DFT results

With rev-vdW-DF2, we obtain for orthorhombic SiSe2 in Ibam (+1.5% biaxial strain in the (001) plane) a V/N of 28.4 Å³/atom. As measured, unstrained SiSe2 (Ibam) has a volume of 28.28 Å³/atom (diffraction). With WC, we obtain for Ti2MoRu in P4/mmm a DOS within ~0.2 eV of EF of 0.736 states/eV per atom and a mean carrier speed at the Fermi energy of 5.252 10⁵ m/s.